DFT results

Sn3S2Se4 [P3m1]; SevenNet-l3i5+D3(BJ) (machine-learned potential); ΔH_f -0.42 eV/atom
Ga2Te3 [I4_1md], biaxially strained by -0.75% in the (001) plane; PET-MAD-S 1.6 (machine-learned potential); ΔE vs. the undeformed cell 0.754 meV atom⁻¹; average in-plane stress (σ_xx + σ_yy)/2 (tensile > 0) -0.463 GPa
Cs2KIrO6 [Fm-3m]; r2SCAN; electron effective mass m* 1.21 m0
TaNb2Mo3 [P4/mmm]; PET-MAD-S 1.6 (machine-learned potential); ΔH_f -0.13 eV/atom
K4SeTe [P4/mmm]; PET-MAD-S 1.6 (machine-learned potential); bulk modulus 16 GPa
CdMg2S3 [I-4m2]; HSE03; calculated band gap 3.35 eV
ScAlGe [I4/mmm]; PBEsol; calculated band gap 0.00 eV
Ga3BP4 [P-4m2], biaxially strained by +0.75% in the (001) plane; r2SCAN; V/N 18.1 Å³/atom
ScTiP2 [I4_1/amd]; MVS; density of states within about 0.2 eV of the Fermi energy 0.422 states/eV per atom
CsCdCl3 [P6_3/mmc]; r²SCAN+SOC; ΔH_f -1.79 eV/atom; vs measured: CsCdCl3 (6-layer polytype, P63/mmc): formation enthalpy -873 kJ/mol (powder, 298.1 K, solution calorimetry)
Ga4AlN2As3 [R3m]; PET-OMAD-S (machine-learned potential); frequency of the lowest Γ-point optical mode (negative values denote imaginary frequencies) 42.97 cm-1
In3Al2P2Bi3 [R3m]; r2SCAN; crystal density 5.899 g/cm3; average nearest-neighbor distance 2.661 Å; unit-cell parameter a 4.403 Å; cell length c 54.70 Å; mean Bi-site bond distance (CN = 4) 2.787 Å